Calculated properties

LuNiC2 [Amm2]
functional: optB86b-vdW
cell parameter a: 3.435 Å
unit-cell parameter b: 4.473 Å
unit-cell parameter c: 5.938 Å
measured: a = 3.45, b = 4.479, c = 5.986 Å (295 K, powder X-ray diffraction, on the paper's own axes)

monoclinic lithium zirconate
functional: DFT (PBEsol)
cell parameter a: 5.339 Å
unit-cell parameter b: 9.015 Å
unit-cell parameter c: 5.368 Å
lattice angle β: 111.76 degrees
measured: a = 5.427, b = 9.031, c = 5.423 Å (powder X-ray diffraction, on the paper's own axes)